r2SCAN+D4 predicts that GaS (R3m) has a volume of 21.7 Å^3/atom. As measured, GaS (P63/mmc) has a volume of 21.57 Å³/atom (diffraction).

PET-OMat-S (machine-learned potential) predicts that Au3Pd (I4/mmm) (+0.75% uniaxial strain along [001]) has a volume of 17.2 Å^3/atom.

PBE+D3(BJ) predicts that Al2TeSe (R3m) has a volume of 27.4 Å^3/atom.

PET-OMat-S (machine-learned potential) gives ordered Hf0.5Zr0.5SiO4 (I-4m2) (+1% biaxial strain in the (110) plane) a volume of 11.2 Å^3/atom.

optB88-vdW predicts that Rh2LiAs (Fm-3m) (at 6 GPa) has a volume of 12.7 Å^3/atom.

PBE predicts that Bi2YGd (R-3m) has a volume of 32.3 Å^3/atom.

PBE gives HfMgCu2S4 (P-3m1) a volume of 21.1 Å^3/atom.

EAM (force field) gives 4H-Au (P6_3/mmc) a volume of 17.0 Å^3/atom. Experimentally, Au (Fm-3m) has a volume of 16.96 Å³/atom (diffraction).

PET-OMat-S (machine-learned potential) gives CuAu-ordered Ga0.5In0.5P (P-4m2) (+2.4% biaxial strain in the (001) plane) a volume of 24.1 Å^3/atom.

MACE-MPA-0 (machine-learned potential) predicts that Al3Pt2 (P-3m1) (at 10 GPa) has a volume of 15.3 Å^3/atom.

SevenNet-l3i5 (machine-learned potential) gives Mg10TlGa (C2) (-1.5% biaxial strain in the (001) plane) a volume of 22.2 Å^3/atom.

PET-OMAD-S (machine-learned potential) predicts that B1 LiF has a volume of 8.0 Å^3/atom. When it is measured, the volume is 8.17 Å³/atom (diffraction).

rSCAN gives ellisite (Tl3AsS3) (at 2 GPa) a volume of 25.6 Å^3/atom. Experimentally, Tl3AsS3 (R3m) at ambient pressure has a volume of 26.41 Å³/atom (diffraction).

optB88-vdW predicts that TaSi (P6_3/mmc) has a volume of 21.0 Å^3/atom.

LDA gives rutile GeO2 a volume of 9.4 Å^3/atom. Measurements on it find a volume of 9.26 Å³/atom (diffraction).

PBEsol predicts that In4Se3 (Pnnm) (+1.2% biaxial strain in the (001) plane) has a volume of 27.4 Å^3/atom.